Calculated properties

Li2O (lithium oxide) (Fm-3m, #225), -1% biaxial strain parallel to (111) by PBE+D3(BJ) (remark: without LO-TO splitting) => highest zone-center phonon frequency 570 cm-1; vs expt.: unstrained Li2O (antifluorite, Fm-3m): highest zone-centre phonon 520 cm⁻¹ (powder, Raman spectroscopy)
GeSSe, isolated sheet by CHGNet 0.3.0 (machine-learned potential) (remark: without LO-TO splitting) => highest zone-center phonon frequency 318 cm-1
TaGe (P6_3/mmc, #194) by DFT (PBE) (remark: without LO-TO splitting) => highest zone-center phonon frequency 293 cm-1
galena (PbS) (Fm-3m) by r2SCAN meta-GGA (remark: without LO-TO splitting) => highest zone-center phonon frequency 41 cm-1; vs expt.: highest zone-centre phonon 65 cm⁻¹ (at 300 K)
wurtzite Si0.5Ge0.5 by vdW-DF-C09 (remark: without LO-TO splitting) => highest zone-center phonon frequency 408 cm-1; vs expt.: Si0.5Ge0.5 (diamond-type random alloy, Fd-3m): highest zone-centre phonon 490 cm⁻¹ (film, 300 K, Raman scattering)
InScO3 (Cm) by SevenNet-l3i5+D3(BJ) (machine-learned potential) (remark: without LO-TO splitting) => highest zone-center phonon frequency 637 cm-1
ordered Al0.75In0.25P (P-43m, #215) by GFN1-xTB (tight binding) (remark: without LO-TO splitting) => highest zone-center phonon frequency 360 cm-1
FeCoPdNi (Pmmm, #47) by MACE-MPA-0 (machine-learned potential) (remark: without LO-TO splitting) => highest zone-center phonon frequency 235 cm-1